Computed values

InZr3C2 (P63/mmc)
functional: PET-OMat-S (machine-learned potential)
VRH shear modulus G: 87.11 GPa
modulus of elasticity (Hill average): 213.0 GPa
elastic stiffness coefficient c11: 273.2 GPa
elastic stiffness coefficient c12: 78.64 GPa
elastic stiffness coefficient c13: 54.83 GPa
elastic stiffness coefficient c33: 234.3 GPa

U2PtC2 (I4/mmm)
functional: LDA
DOS near EF (about ±0.2 eV): 1.834 states/eV per atom
spin polarization around the Fermi energy: 59.11 %
maximum atom-resolved spin moment: 0.778 μ_B

C8H6I4 (P-1), under 4.5 GPa pressure
functional: rVV10
remark: without LO-TO splitting
maximum zone-center phonon frequency (no LO-TO splitting): 3109 1/cm

MgSnC2N4 (R-3m)
functional: WC
E_form: -0.24 eV per atom

Be1 Se2 (Pnnm), under 4 GPa pressure
functional: HSE06
mean atomic volume: 16.7 A^3/atom

MoTlOCl4 (C2)
functional: LDA
maximum atom-resolved spin moment: 0.334 μ_B

Cd1 H4 K2 (I4/mmm), in the K2MgH4 lattice
functional: HSE06@PBE
calculated Eg (direct): 3.909 eV

HgAl2Po4 (I-4), +1% biaxial strain in the (001) plane
functional: HSE06
lattice strain Δd/d0 of the (001) planes: -1.168 %

C6H6IP (P21/m)
functional: rVV10
mean atomic volume: 13.1 A^3/atom

C13H11Br2N2Sb (Cm), under 2 GPa pressure
functional: r2SCAN
remark: doubtful: two programs disagree under PBEsol
mean atomic volume: 11.1 A^3/atom
measured: C13H11Br2N2Sb (Cm) at ambient pressure: volume = 12.23 Å³/atom (120 K, diffraction)

C8H8I4 (P21/c)
functional: r2SCAN+D3(BJ)
directionally averaged hole effective mass (harmonic mean): 1.260 m₀

Rh1 Sb1 Te1 (Pmn21)
functional: PBEsol
calculated Eg: 0.00 eV